First-principles data

We ran DFT-HSE06 on PbMnCl6 [No. 51] and found that its maximum local spin moment is 4.054 μB.
When fluorite-type platinum dialuminide [No. 225] is calculated with MACE-MPA-0 (machine-learned potential), the lowest zone-centre optic mode frequency (negative when imaginary) is 223.8 cm^-1.
We ran WC on a nanosheet of B2PN (in-plane strain: -1.5%, biaxial) and found that its lowest zone-centre optic mode frequency (negative when imaginary) is 30.09 cm^-1.
When MgGeO2 [No. 6] is calculated with HSE06@PBE, the calculated energy gap is 2.20 eV.
When β-zinc metaphosphate (uniaxial strain ∥ [100]: +2%, transverse dimensions constant) is calculated with CHGNet 0.3.0 (machine-learned potential), the strain energy is 1.140 meV atom⁻¹ and the longitudinal stress in uniaxial tension (+) or compression (−) is 1.268 GPa.
We ran DFT-PBE on Sn3SiO8 [Cmmm] (Pmmm order with 50% unlike pairs) and found that its ρ is 6.242 g/cc, its mean NN distance is 1.928 Å, its lattice parameter along the a axis is 6.606 Å, its b lattice parameter is 6.622 Å and its cell parameter along the c axis is 6.229 Å.
When FePtPd3Ni3 [No. 115] is calculated with DFT-PBE, the density of electronic states g(E) within roughly 0.2 eV on either side of the Fermi level is 1.257 states/eV per atom, the spin polarisation near the Fermi level is -68.15 % and the maximum local spin moment is 3.149 μB.
We ran PET-OMat-S (machine-learned potential) on VNbCN [No. 156] (+1.5% (0001) biaxial strain) and found that its mean atomic volume is 10.2 Å³ per atom.
We ran DFT-r2SCAN on ordered Al0.125In0.125Ga0.75Sb0.75As0.25 [No. 44] (-2.4% axial strain in the [010] direction) and found that its mean atomic volume is 27.9 Å³ per atom.
We ran WC on MgZnO2 [Pmn21] and found that its formation energy per atom is -2.07 eV/atom.
When TiRuBi [No. 189] (2 GPa) is calculated with DFT-PBEsol, the density of electronic states g(E) within roughly 0.2 eV on either side of the Fermi level is 0.889 states/eV per atom.
When ordered Hg0.375Zn0.625S [No. 156] is calculated with DFT-PBE, the lattice parameter along the a axis is 3.978 Å, the cell parameter along the c axis is 26.34 Å, the ρ is 5.453 g/cc, the mean NN distance is 2.395 Å, the minimum distance from Hg to its nearest neighbors is 2.550 Å and the distance from mercury to the furthest atom in its first coordination sphere is 2.552 Å.
When ordered MoS0.25Se1.75 [No. 6] (+0.75% (001) biaxial strain) is calculated with rev-vdW-DF2 (remark: doubtful), the m_e* is 0.62 mₑ.
When ordered In0.25Al0.75N [No. 8] is calculated with HSE03, the calculated smallest direct gap is 3.276 eV.
When CsAlS2 [Fd-3m] is calculated with DFT-PBEsol, the formation energy per atom is -1.07 eV/atom.
When RbLiMgF4 [P4/mmm] is calculated with DFT-PBE (remark: doubtful), the hole effective mass m_h* harmonically averaged over directions is 4.263 mₑ.
When ordered Sn0.5Si0.5O2 [No. 65] (sheared by +6.75% between the [001] and [010] axes) is calculated with DFT (LDA), the hole effective mass m_h* harmonically averaged over directions is 1.275 mₑ, the strain energy is 11.76 meV atom⁻¹ and the shear stress component is 5.761 GPa.
We ran PET-OMat-S (machine-learned potential) on ZrSi4C5 [R3m] and found that its elastic tensor component C11 is 374.8 GPa, its elastic tensor component C12 is 79.63 GPa, its elastic tensor component C13 is 71.81 GPa, its elastic tensor component C33 is 421.8 GPa and its elastic tensor component C44 is -116.6 GPa.
We ran DFT-PBE on Sr2RuSnO6 [I4/m] (remark: not the ground state) and found that its mean atomic volume is 13.2 Å³ per atom.
When ordered LiTa0.5Nb0.5O3 [No. 146] is calculated with DFT-PBE (remark: doubtful), the m_e* is 1.22 mₑ.
We ran DFT-PBEsol on PtCoNi6 [R-3m] and found that its magnetic moment is 0.68 μB per atom.
When 4H-zinc sulfide is calculated with DFT (LDA), the mean atomic volume is 18.9 Å³ per atom. In the lab, it shows a volume of 19.81 Å³/atom (4-layer polytype, diffraction).
We ran PBE+D3(BJ) on W2PtS6 [No. 156] and found that its density of electronic states g(E) within roughly 0.2 eV on either side of the Fermi level is 0.344 states/eV per atom.
When LaYAl2O6 [P-3m1] is calculated with GW (G0W0 from PBE), the calculated energy gap is 5.24 eV.
When Ruddlesden–Popper LiLaTiO4 is calculated with DFT-PBE, the lattice parameter along the a axis is 3.767 Å, the cell parameter along the c axis is 12.34 Å, the ρ is 4.885 g/cc, the mean NN distance is 2.036 Å, the minimum distance from La to its nearest neighbors is 2.375 Å and the distance from lanthanum to the furthest atom in its first coordination sphere is 2.715 Å. Measurements on LiLaTiO4 (P4/nmm) find a = 3.772, c = 12.083 Å (diffraction).
We ran DFT-PBEsol on niobium phosphide [No. 109] (+1.5% (001) biaxial strain) and found that its lattice parameter along the a axis is 3.369 Å, its cell parameter along the c axis is 11.13 Å, its ρ is 6.514 g/cc, its mean NN distance is 2.526 Å, its minimum distance from P to its nearest neighbors is 2.526 Å and its distance from phosphorus to the furthest atom in its first coordination sphere is 2.547 Å. In experiments on unstrained NbP (tetragonal, I41md), the density is 6.5 g/cm³ (298 K). In experiments on unstrained NbP (β, NbAs type, I41md), a = 3.334, c = 11.378 Å.
When Ti3VSi8 [Amm2] (-2.4% biaxial strain in the (001) plane, other dimensions held) is calculated with PET-OMat-S (machine-learned potential), the strain energy is 20.59 meV atom⁻¹ and the average in-plane stress (tensile positive) is -10.43 GPa.
We ran PBE+D3(BJ) on ordered W0.5Mo0.5SSe [No. 156] (-1.2% (0001) biaxial strain) (remark: doubtful: the gap is so narrow that the bands may be inverted) and found that its m_e* is 0.68 mₑ.
We ran PET-OMat-S (machine-learned potential) on magnesium plumbide [No. 225] (-1.5% (001) biaxial strain) (remark: without LO-TO splitting) and found that its highest-frequency Γ mode without LO–TO splitting is 204 cm^-1.
When a nanosheet of CrAsSe4 (in-plane strain: +3%, biaxial) is calculated with DFT-PBEsol, the work function is 5.67 eV.
When TiPt3SSe7 [No. 6] (+1.6% axial strain in the [010] direction) is calculated with PBE+D3(BJ) (remark: doubtful: it relaxed to a cell whose proportions differ from the given one's by over 8%), the density of electronic states g(E) within roughly 0.4 eV on either side of the Fermi level is 0.267 states/eV per atom, the strain energy is 1.836 meV atom⁻¹ and the longitudinal stress in uniaxial tension (+) or compression (−) is 1.879 GPa.
We ran MACE-MPA-0 (machine-learned potential) on SrZnS2 [No. 166] and found that its lowest zone-centre optic mode frequency (negative when imaginary) is -44.43 cm^-1.